DFT results

Q: What does HSE06+D3 give for C4OS5 (space group No. 7) (under 4 GPa)?
A: The volume is 15.3 Å³/atom.
Experiment gives C4OS5 (Pc) at ambient pressure a volume of 18.66 Å³/atom (294 K, diffraction).

Q: What does DFT (PBEsol) give for perovskite potassium magnesium trifluoride (space group No. 221)?
A: The volume is 12.7 Å³/atom.
In the lab, it shows a volume of 12.67 Å³/atom (diffraction).

Q: What does hybrid DFT (HSE06) give for CdHg5S5Se (space group No. 156)?
A: The volume is 26.5 Å³/atom.

Q: What does r²SCAN+SOC give for YPd5Al4 (space group P4/mmm) (+1.5% uniaxial strain along [100])?
A: The volume is 15.5 Å³/atom.

Q: What does DFT (r2SCAN) give for ordered AgCd0.5Zn1.5GaS4 (space group No. 1) (under 8 GPa)?
A: The volume is 19.3 Å³/atom.

Task: estimate the DFT (r2SCAN) result for Ba2IrCuZn4 (space group No. 38).
Answer: volume 22.8 Å³/atom

Q: What does DFT (PBEsol) give for HfAlIr2 (space group No. 225)?
A: The volume is 15.5 Å³/atom.

Q: What does rev-vdW-DF2 give for lithium metaarsenite (LiAsO2) (space group No. 11)?
A: The volume is 13.1 Å³/atom.

Q: What does DFT (r2SCAN) give for Cu4Sb6N12O (space group I-43m)?
A: The volume is 15.4 Å³/atom.

Q: What does PET-OMat-S (machine-learned potential) give for Ti3Si4C7 (space group No. 160) (under 1.5 GPa)?
A: The volume is 11.6 Å³/atom.

Task: estimate the hybrid DFT (HSE06) result for Y3Sc2GaN6 (space group No. 25).
Answer: volume 12.7 Å³/atom

Q: What does PET-OMAD-S (machine-learned potential) give for Ti3MoAl2 (space group No. 164) (under uniaxial strain of +0.75% in the [0001] direction)?
A: The volume is 15.6 Å³/atom.

Task: estimate the DFT (r2SCAN) result for TiTa2Ge6 (space group No. 21) (under uniaxial strain of +0.8% in the [001] direction).
Answer: volume 16.0 Å³/atom

Q: What does HISS give for HfIrCu (space group Cmcm)?
A: The volume is 16.1 Å³/atom.

Q: What does rVV10 give for C10H12N2O4 (space group No. 2)?
A: The volume is 8.6 Å³/atom.
Measurements on it find a volume of 9.23 Å³/atom (294 K, diffraction).

Q: What does DFT (PBE) give for HoNi9Si2 (space group No. 141)?
A: The volume is 12.2 Å³/atom.

Task: estimate the mBEEF result for BaSrInSbO6 (space group No. 216).
Answer: volume 14.0 Å³/atom

Task: estimate the rMS-RPBEl result for Mo7Ru (space group No. 229).
Answer: volume 15.4 Å³/atom

Q: What does PET-OMAD-S (machine-learned potential) give for ZrAl3-type Pd3In (space group I4/mmm)?
A: The volume is 15.6 Å³/atom.

Q: What does DFT (r2SCAN) give for Mn3PtPdNi7 (space group No. 69)?
A: The volume is 12.1 Å³/atom.

Task: estimate the TM result for Sr2CdPBi (space group No. 123).
Answer: volume 32.6 Å³/atom

Task: estimate the DFT (PBEsol) result for KLiCrO4 (space group I-4).
Answer: volume 17.4 Å³/atom
In the lab, KLiCrO4 (Pna21) shows a volume of 15.01 Å³/atom (diffraction).

Task: estimate the EAM (force field) result for W3Mo4 (space group No. 42) (under uniaxial strain of -1.6% in the [001] direction).
Answer: volume 15.7 Å³/atom

Q: What does PET-MAD-S 1.6 (machine-learned potential) give for CaZn5As4 (space group No. 164)?
A: The volume is 19.6 Å³/atom.